[PBEsol] SrCuN [P6₃/mmc]: elastic constant C44 = 51.26 GPa, Poisson's ratio (Hill average) = 0.278, longitudinal speed of sound in a polycrystal = 5.135 km/s, transverse speed of sound in a polycrystal = 2.847 km/s, elastic Debye temperature = 385.2 K
[PET-OMat-S (machine-learned potential)] CuInSn2 [P-3m1]: elastic constant C44 = 17.42 GPa, Poisson's ratio (Hill average) = 0.365, longitudinal speed of sound in a polycrystal = 2.891 km/s, transverse speed of sound in a polycrystal = 1.332 km/s, elastic Debye temperature = 154.0 K
[PET-MAD-S 1.6 (machine-learned potential)] MgHgS₂ [P4/mmm]: elastic constant C44 = 33.08 GPa
[RPBE] Ti [Fm3̄m]: elastic constant C44 = 59.76 GPa, Poisson's ratio (Hill average) = 0.339, longitudinal speed of sound in a polycrystal = 5.865 km/s, transverse speed of sound in a polycrystal = 2.892 km/s, elastic Debye temperature = 370.2 K; vs expt.: Ti (P63/mmc): longitudinal speed of sound 6.07 km/s (polycrystal, 295 K); Ti (hcp, P63/mmc): Poisson's ratio 0.33; Ti (phase not stated): transverse speed of sound 3125 m/s (polycrystal, 293 K, isotropic, unbounded solid); Ti (α, A3, P63/mmc): Debye temperature 415 K
[PBE] Ag: elastic constant C44 = 41.24 GPa; vs expt.: C44 46.12 GPa (single crystal, 293 K, adiabatic)
[MACE-MPA-0 (machine-learned potential)] Cu4Al3GaO8 [P-3m1]: elastic constant C44 = 36.30 GPa
[PET-OMat-S (machine-learned potential)] InGaN₂ [P3m1]: elastic constant C44 = 66.34 GPa, Poisson's ratio (Hill average) = 0.264, Vickers hardness (empirical estimate) = 11.58 GPa, longitudinal speed of sound in a polycrystal = 6.137 km/s, transverse speed of sound in a polycrystal = 3.476 km/s, elastic Debye temperature = 478.6 K
[MACE-MPA-0 (machine-learned potential)] Fe₂Ni₂N [P4/mmm]: elastic constant C44 = 83.82 GPa
[PET-OMAD-S (machine-learned potential)] Ag₃Bi₂ [P3̄m1]: elastic constant C44 = 13.17 GPa
[PET-MAD-S 1.6 (machine-learned potential)] HfSi₃C₂Ge₂ [P3m1]: elastic constant C44 = 20.93 GPa
[MACE-MPA-0 (machine-learned potential)] NbCo₂Cu [P3m1]: elastic constant C44 = 45.13 GPa, Poisson's ratio (Hill average) = 0.363, longitudinal speed of sound in a polycrystal = 4.800 km/s, transverse speed of sound in a polycrystal = 2.223 km/s, elastic Debye temperature = 314.4 K
[TPSS] WS₃ [Pm3̄m]: elastic constant C44 = 23.40 GPa
[LDA] Ga₃P₂Sb [P3m1]: elastic constant C44 = 39.42 GPa, Poisson's ratio (Hill average) = 0.260, Vickers hardness (empirical estimate) = 6.352 GPa, longitudinal speed of sound in a polycrystal = 5.154 km/s, transverse speed of sound in a polycrystal = 2.936 km/s, elastic Debye temperature = 345.3 K
[MACE-MPA-0 (machine-learned potential)] Sc₂BiAlO₆ [R3]: elastic constant C44 = 66.75 GPa, Poisson's ratio (Hill average) = 0.288, longitudinal speed of sound in a polycrystal = 6.341 km/s, transverse speed of sound in a polycrystal = 3.460 km/s, elastic Debye temperature = 502.0 K
[MACE-MPA-0 (machine-learned potential)] Cu₂PtNiAl₄ [P4/mmm]: elastic constant C44 = 80.17 GPa
[GFN1-xTB (tight binding)] AlB3N2P2 [P3m1]: elastic constant C44 = 92.17 GPa